Simulation summary

When HfN [Fm-3m] (on the lattice of HfC) is calculated with DFT-PBEsol, the computed bandgap energy is 0.00 eV. When unstrained HfN (Fm-3m) is measured, the band gap is 0 eV (a metal, no gap). When CaCN₂ [R3̄m, no. 166] (on the lattice of CdCN2) is calculated with DFT-PBEsol, the hole effective mass mh* harmonically averaged over directions is 0.744 mₑ. When ε-ZrH₂ [I4/mmm, no. 139] is calculated with DFT (r2SCAN), the density of states within about 0.2 eV of the Fermi energy is 0.199 states/eV per atom, the average electron speed at the Fermi level is 4.510 10⁵ m/s, the direction-averaged ωp is 3.741 eV, the bare in-plane plasma frequency ωp,ab is 3.716 eV, the bare c-axis plasma frequency ωp,c is 3.793 eV and the orientationally averaged ρλ figure of merit is 19.39 10⁻¹⁶ Ω m². We ran DFT-PBEsol on SrAlGe [P-6m2] and found that its unit-cell parameter a is 4.289 angstrom, its c-axis lattice parameter is 4.649 angstrom, its ρ_calc is 4.199 g cm⁻³ and its average nearest-neighbor distance ⟨dNN⟩ is 2.783 angstrom. In experiments on it, a = 4.304, c = 4.741 Å (experimental lattice constant quoted from Evans et al.).